Computed values

When a two-dimensional structure of Ga₃TeSeS is calculated with HISS+SOC, the theoretical largest gap near E_F is 2.537 eV and the theoretical occupied-unoccupied gap is 2.537 eV.

When Sb_Se in 2H-ZnSe (substitution level 1/18) is calculated with DFT-PBEsol, the theoretical largest gap near E_F is 0.858 eV and the theoretical occupied-unoccupied gap is 0.000 eV. Experiment gives undoped ZnSe (wurtzite, P63mc) a band gap of 2.8 eV (300 K, direct).

We ran DD-r2SCANH on V_F⁰ in durangite (NaAlAsO₄F) (32-atom supercell) and found that its theoretical largest gap near E_F is 4.082 eV, its theoretical occupied-unoccupied gap is 2.576 eV, its total spin magnetic moment of the cell is 1 μ_B and its largest local magnetic moment (spin contribution) is 0.085 μ_B.

When Mg_Tl in monoclinic HgTl₂SnI₄ (space group C2/m, #12) (16.7% Mg-doped) is calculated with r2SCAN+D3(BJ)-ATM, the theoretical largest gap near E_F is 1.829 eV and the theoretical occupied-unoccupied gap is 0.000 eV.

When NaLiH2S2 (space group C2) is calculated with PBEsol+D3, the theoretical largest gap near E_F is 3.301 eV and the theoretical occupied-unoccupied gap is 3.301 eV.

When Sn_Ti (site 2 of 2) in rhombohedral La₄Ti₃O₁₂ (space group R3̄, #148) (substitution level 1/6) is calculated with RS-DDH, the theoretical largest gap near E_F is 4.890 eV and the theoretical occupied-unoccupied gap is 4.890 eV. Measurements on La4Ti3O12 (R-3) find an optical gap of 3.9 eV (at an unstated temperature, from a diffuse-reflectance Tauc plot, on a powder).

When Zr_Ti in lithium niobate-type MgTiO₃ (substitution level 1/8) is calculated with DFT-PBEsol, the theoretical largest gap near E_F is 3.461 eV and the theoretical occupied-unoccupied gap is 3.461 eV. In experiments on undoped MgTiO3 (R-3), the band gap is 3.7 eV (298 K).

When rhombohedral ordered In₀.₆₂₅Al₀.₃₇₅P₀.₈₇₅As₀.₁₂₅ (space group R3m, #160) is calculated with r2SCAN+D3(BJ)-ATM, the theoretical largest gap near E_F is 1.160 eV and the theoretical occupied-unoccupied gap is 1.160 eV.

We ran HSE12 on Te_Se⁰ (site 2 of 5) in a sheet of In₅GaTeSe₅ (36-atom supercell) and found that its theoretical largest gap near E_F is 2.579 eV and its theoretical occupied-unoccupied gap is 2.579 eV.

We ran HSE06+D3(BJ) on orthorhombic AgC₄N₃ (space group Ima2, #46) and found that its theoretical largest gap near E_F is 4.728 eV and its theoretical occupied-unoccupied gap is 4.728 eV.

When tetragonal Cs₂SnCl₄Br₂ (space group I4/mmm, #139) is calculated with evGW0@r2SCAN (remark: doubtful), the theoretical largest gap near E_F is 5.007 eV.

When S_Se (site 1 of 3) in monoclinic Be₂ZnSe₃ (space group Cc, #9) (substitution level 1/18) is calculated with HSE12, the theoretical largest gap near E_F is 3.870 eV and the theoretical occupied-unoccupied gap is 3.870 eV.

When orthorhombic ordered In₀.₁₂₅Ga₀.₂₅Al₀.₆₂₅N (space group C222, #21) is calculated with DFT-HSE06, the theoretical largest gap near E_F is 3.759 eV and the theoretical occupied-unoccupied gap is 3.759 eV.

When Te_S in orthorhombic AgHgSBr (space group Pmma, #51) (substitution level 1/8) is calculated with DFT-HSE06, the theoretical largest gap near E_F is 2.174 eV and the theoretical occupied-unoccupied gap is 2.174 eV.

When chalcopyrite AgInS2 (space group I-42d) is calculated with TASK, the theoretical largest gap near E_F is 1.467 eV and the theoretical occupied-unoccupied gap is 1.467 eV. Measurements on it find a band gap of 1.9 eV (chalcopyrite, direct, at unspecified low temperature, electroreflectance).

We ran DFT-HSE06 on monoclinic RuOsSe₄ (space group P2/m, #10) and found that its theoretical largest gap near E_F is 1.136 eV and its theoretical occupied-unoccupied gap is 1.136 eV.